Simulation summary

orthorhombic-II HfO<sub>2</sub> was studied in DFT (PBE), where its directionally averaged hole effective mass (harmonic mean) equals 1.059 m0.
Measurements on Ni (Fm-3m) find a shear modulus of 80 GPa, a Young's modulus of 210 GPa (approximate), a longitudinal speed of sound of 5.79 km/s and a transverse speed of sound of 2960 m/s (from measured elastic properties). Measurements on Ni (fcc, Fm-3m) find a Poisson's ratio of 0.3. hcp Ni (space group P6<sub>3</sub>/mmc, No. 194) was studied in MEAM (force field), where its G<sub>H</sub> equals 94.93 GPa, its Young's modulus E in the Hill approximation equals 243.6 GPa, its E − E<sub>fcc</sub> equals 20.68 meV/atom, its isotropic Poisson ratio (VRH) equals 0.283, its polycrystalline longitudinal elastic wave velocity v<sub>l</sub> equals 5.933 km s⁻¹ and its polycrystalline shear wave velocity equals 3.264 km s⁻¹.
Within DFT (PBEsol), Hg<sub>5</sub>S<sub>3</sub>SeTe (space group Imm2, No. 44) is found to have a computed energy gap of 0.00 eV.
Experimentally, GeZrO4 (I41/a) has a volume of 10.41 Å³/atom (diffraction). GeZrO<sub>4</sub> (space group P-4m2, No. 115) was studied in DFT (PBE), where its mean atomic volume equals 11.0 Å3/atom.
CrTiC<sub>2</sub> (space group R-3m, No. 166) was studied in SevenNet-0 (machine-learned potential), where its E<sub>form</sub> equals -0.45 eV per atom.
Within DFT (LDA), α-MoO<sub>3</sub> (space group Pnma, No. 62) (under uniaxial strain of +2% in the [100] direction) is found to have an E<sub>strain</sub> of 0.581 meV/atom and a uniaxial stress (tension positive) of 0.756 GPa.
As measured, unstrained MnS (α, Fm-3m) has an ordered moment of 5 μB (for Mn, low temperature, neutron diffraction). Within DFT (PBEsol), MnS (space group R-3m, No. 166) ((0001) biaxial strain, ε = -2.4%) is found to have a largest atomic spin magnetic moment of 3.884 μB, an E<sub>strain</sub> of 8.689 meV/atom and an average in-plane stress (σ<sub>xx</sub> + σ<sub>yy</sub>)/2 (tensile > 0) of -3.353 GPa.
GeSi2O6 (space group C222) (at 3 GPa) was studied in DFT (PBEsol), where its length of lattice vector a equals 5.105 angstrom, its b lattice parameter equals 8.928 angstrom, its cell parameter along the c axis equals 5.644 angstrom, its volumetric mass density equals 2.902 g/cm³, its average nearest-neighbor distance ⟨d<sub>NN</sub>⟩ equals 1.622 angstrom and its average distance from the Ge site to its 4 nearest neighbors equals 1.723 angstrom.
Within r²SCAN+rVV10, BaHgO2 (space group R-3m) is found to have a single-crystal elastic constant C33 of 147.0 GPa, a single-crystal elastic constant C44 of 2.24 GPa, an isotropic Poisson ratio (VRH) of 0.423, a polycrystalline longitudinal elastic wave velocity v<sub>l</sub> of 3.181 km s⁻¹, a polycrystalline shear wave velocity of 1.160 km s⁻¹ and a Debye temperature from elastic wave velocities of 137.1 K.
Within DFT (PBE), HfNiSi2 (space group P4/mmm) is found to have a mean atomic volume of 14.4 Å3/atom.
WMoS<sub>4</sub> (space group Pm, No. 6) ((001) biaxial strain, ε = +0.5%) was studied in PBE+D3(BJ), where its mean atomic volume equals 17.4 Å3/atom.
IrCu<sub>2</sub>Al<sub>3</sub> (space group Fmm2, No. 42) was studied in MACE-MPA-0 (machine-learned potential), where its E<sub>form</sub> equals -0.26 eV per atom.
Within DFT (PBE), a two-dimensional crystal of ZnCdP<sub>2</sub>S<sub>6</sub> (strained -1% along both in-plane axes) is found to have an electron affinity χ of 4.00 eV.
NiHgZn<sub>2</sub> (space group P4/mmm, No. 123) was studied in DFT (PBE) (remark: without LO-TO splitting), where its highest Γ-point phonon frequency equals 198 cm^-1.
Within SevenNet-l3i5 (machine-learned potential), Cs<sub>2</sub>SnGeI<sub>6</sub> (space group P4/m, No. 83) (under uniaxial strain of -2% in the [001] direction) is found to have an E<sub>strain</sub> of 1.788 meV/atom and a uniaxial stress (tension positive) of -0.670 GPa.
In the lab, Sc2O3 (Ia-3) shows a density of 3.86 g/cm³ (calculated theoretical (pore-free) density). Sc<sub>2</sub>O<sub>3</sub> (space group C2/m, No. 12) was studied in DFT (r2SCAN), where its length of lattice vector a equals 11.86 angstrom, its b lattice parameter equals 3.161 angstrom, its cell parameter along the c axis equals 6.777 angstrom, its volumetric mass density equals 3.775 g/cm³, its average nearest-neighbor distance ⟨d<sub>NN</sub>⟩ equals 2.039 angstrom and its angle between the a and c axes of the conventional cell equals 107.2 °.
Within MACE-MPA-0 (machine-learned potential), IrRhAl<sub>2</sub> (space group P4/mmm, No. 123) is found to have a mean atomic volume of 13.6 Å3/atom.
Within EAM (force field), TiAu (space group Pm-3m, No. 221) (in the TiFe lattice) is found to have a single-crystal elastic constant C11 of 338.1 GPa, a single-crystal elastic constant C12 of 347.8 GPa and a single-crystal elastic constant C44 of 141.5 GPa.
PtPdGeSi (space group Pmc2<sub>1</sub>, No. 26) (+1.6% strain along the [001] axis, no transverse cell relaxation) was studied in revPBE, where its DOS within ~0.2 eV of E<sub>F</sub> equals 0.248 states/eV per atom.
As measured, Ni3Fe (Pm-3m) has an ordered moment of 2.97 μB (Cu3Au type (L1_2), for Fe, 298 K, neutron diffraction and magnetization). L12 Ni3Fe (space group Pm-3m) was studied in DFT (r2SCAN), where its DOS within ~0.2 eV of E<sub>F</sub> equals 0.600 states/eV per atom, its Fermi velocity averaged over the Fermi surface equals 3.811 10⁵ m/s, its DOS spin polarization near E<sub>F</sub> equals -58.01 % and its largest atomic spin magnetic moment equals 3.192 μB.
ZrTaSnSe6 (space group P3m1) (at 4 GPa) was studied in DFT (r2SCAN), where its DOS within ~0.2 eV of E<sub>F</sub> equals 0.264 states/eV per atom.
Within hybrid DFT (HSE06), LiCuS (space group F-43m) (at 4 GPa) is found to have a computed smallest valence-to-conduction band gap at the same k-point of 2.574 eV.
Within DFT (PBE), Sc2CS (space group R3m) (on the lattice of In2CS) (remark: without LO-TO splitting) is found to have a highest Γ-point phonon frequency of 620 cm^-1.
MnRuAs (space group P-62m) (at 6 GPa) was studied in DFT (r2SCAN), where its DOS within ~0.2 eV of E<sub>F</sub> equals 0.279 states/eV per atom, its DOS spin polarization near E<sub>F</sub> equals -56.53 % and its largest atomic spin magnetic moment equals 3.716 μB.
Within DFT (PBE), a two-dimensional crystal of Pb<sub>2</sub>SSe (uniaxial strain ε<sub>yy</sub> = +2%, y in-plane and ⊥ shortest lattice vector) is found to have a length of lattice vector a of 4.293 angstrom, a b lattice parameter of 4.462 angstrom, an average nearest-neighbor distance ⟨d<sub>NN</sub>⟩ of 2.760 angstrom, a separation of the outermost nuclei along the surface normal of 2.807 angstrom, a shortest S–neighbor distance in the first coordination shell of 2.700 angstrom and a longest S–X distance (X = first-shell neighbor) of 3.329 angstrom.
A two-dimensional crystal of HfTiSiGeTe<sub>8</sub> was studied in DFT (r2SCAN), where its computed smallest valence-to-conduction band gap at the same k-point equals 0.810 eV.
RuIn<sub>3</sub> (space group P4<sub>2</sub>/mnm, No. 136) was studied in PET-OMat-S (machine-learned potential), where its mean atomic volume equals 23.1 Å3/atom.
Within PET-OMAD-S (machine-learned potential), WMoAl<sub>10</sub> (space group P312, No. 149) is found to have an E<sub>form</sub> of -0.19 eV per atom.
Measurements on unstrained Sr2RuO4 (I4/mmm) find a = 3.864, c = 12.73 Å (100 K, synchrotron powder XRD). Measurements on unstrained Sr2RuO4 (K2NiF4 type, I4/mmm) find a density of 5.911 g/cm³. Within DFT (PBE), layered perovskite Sr<sub>2</sub>RuO<sub>4</sub> ((001) biaxial strain, ε = -0.8%) is found to have a length of lattice vector a of 3.851 angstrom, a cell parameter along the c axis of 12.99 angstrom, a volumetric mass density of 5.868 g/cm³, an average nearest-neighbor distance ⟨d<sub>NN</sub>⟩ of 2.131 angstrom, a shortest Ru–neighbor distance in the first coordination shell of 1.925 angstrom and a longest Ru–X distance (X = first-shell neighbor) of 2.107 angstrom.
W<sub>3</sub>MoO<sub>12</sub> (space group Cm, No. 8) (under uniaxial strain of +2.4% in the [100] direction) was studied in DFT (PBEsol), where its mean atomic volume equals 14.0 Å3/atom.
As measured, MnSeO4 (Pnma) has a volume of 13.39 Å³/atom (diffraction). Within SCAN, MnSeO<sub>4</sub> (space group Cmcm, No. 63) (non-spin-polarized) is found to have a mean atomic volume of 11.2 Å3/atom.
Within DFT (PBE), B2 AlIr (space group Pm-3m, No. 221) is found to have a mean atomic volume of 13.7 Å3/atom.